## cubic CdTe, -2% uniaxial strain along [111]
PBE0 results
computed band gap: 2.07 eV
expt.: unstrained CdTe (F-43m): band gap 1.44 eV (298 K)

## rock salt SrS
HSE06 hybrid DFT results
computed band gap: 3.38 eV
expt.: band gap 4.1 eV

## cubic Cs2AgSbCl6, +3.6% biaxial strain in the (111) plane
GLLB-SC results
computed band gap: 2.41 eV

## NbW3 (space group P4/mmm, no. 123)
DFT (PBEsol) results
computed band gap: 0.00 eV